Calculated properties

In experiments on ZnS (10-layer polytype, P63mc), the volume is 19.76 Å³/atom (diffraction). 36R-zinc sulphide was studied in Stillinger-Weber (force field), where its V/N equals 20 Å3/atom.
GeSnSSe (Amm2, No. 38) (at 6 GPa) was studied in WC, where its electronic density of states near the Fermi level (within about 0.2 eV) equals 0.022 states/eV per atom.
Experimentally, unstrained AlSb (F-43m) has a volume of 28.86 Å³/atom (diffraction). aluminum antimonide (Pmmn, No. 59) ((100) in-plane biaxial strain of +0.8%) was studied in SevenNet-0 (machine-learned potential) (remark: doubtful), where its V/N equals 24 Å3/atom.
SnSi3Ge4 (P3m1, No. 156) ((0001) in-plane biaxial strain of +2.4%) was studied in MACE-MPA-0 (machine-learned potential), where its V/N equals 24 Å3/atom.
Within DFT (PBEsol), InSbOF5 (C2/m, No. 12) is found to have a formation enthalpy of -2.1 eV per atom.
Ti2ZrNbGe2Si6 (C222, No. 21) ((010) in-plane biaxial strain of +1.6%) was studied in DFT (PBEsol), where its electronic density of states near the Fermi level (within about 0.4 eV) equals 0.295 states/eV per atom and its avg. in-plane stress (+ = tension) equals 4.681 GPa.
Within HSE06@PBE, InAlO3 (R32, No. 155) ((0001) in-plane biaxial strain of -4.5%) is found to have a theoretical lowest direct bandgap of 4.885 eV.
Within DFT (PBEsol), ZnSiO3 (Ibam) (+1.5% uniaxial strain along [100]) is found to have a harmonic mean of the directional hole effective masses of 1.639 m_0, an E_strained − E_unstrained of 0.459 meV per atom and an applied uniaxial stress (σ > 0 for tension) of 0.685 GPa.
Within DFT (PBEsol), NaLaTi2Se6 (Amm2, No. 38) is found to have a formation enthalpy of -1.1 eV per atom.
Within Stillinger-Weber (force field), Hg2ZnS2Se (P3m1) (-1% uniaxial strain along [1-100]) (remark: without LO-TO splitting) is found to have an ω_max(Γ) of 423 cm^-1.
SnMoS2Se2 (P3m1, No. 156) ((0001) in-plane biaxial strain of +0.75%) was studied in rVV10, where its V/N equals 22 Å3/atom.
Within DFT (PBEsol), NdIr3B2 (P6/mmm, No. 191) (+2.4% strain along [11-20], no Poisson relaxation) is found to have a theoretical bandgap of 0.0 eV.